Calculated properties

Crystal & Space group & System & Method & Remark & Result & experiment \\
\hline
SnSiO4 & C2221 & (110) surface, 15.3 Å film & HSE06@PBE & - & EA 5.31 eV & - \\
La-Pd-In compound LaPd$_2$In & #194 & - & DFT (PBEsol) & - & a-axis length 4.625 Å; unit cell dimension c 9.214 Å & a = 4.649, c = 9.362 Å (powder X-ray diffraction) \\
Cs$_5$AgSe$_3$ (cesium silver selenide) & #157 & - & DFT (PBE) & - & a-axis length 9.633 Å; unit cell dimension c 5.351 Å & - \\
MoVS2Se2 & P-6m2 & neutral V vacancy, 24-atom cell, from the pure elements & rev-vdW-DF2 & - & formation enthalpy 3.47 eV & - \\
Ag-In-Bi compound AgInBi & #44 & - & DFT (PBEsol) & without LO-TO splitting & ω$_{max}$(Γ) 102 cm⁻¹ & - \\
SnSi2GeO8 & Pmmm & - & DFT (r2SCAN) & doubtful: it includes the strain energy of another functional's geometry & alloy formation enthalpy from the Pmmm parent compounds SnSi$_3$O$_8$ and SnGe$_3$O$_8$ 40.47 meV/atom & - \\
In$_2$Ga$_3$Al$_2$As$_7$ (indium gallium aluminum arsenide) & #1 & neutral arsenic-site vacancy (next to 2 Ga and 2 In), 28-atom cell, from the pure elements & SevenNet-l3i5 (machine-learned potential) & - & formation enthalpy 1.98 eV & - \\
luzonite-type InGa$_3$P$_4$ & - & neutral gallium-site vacancy, 32-atom cell, from the pure elements & MACE-MPA-0 (machine-learned potential) & - & formation enthalpy 2.53 eV & - \\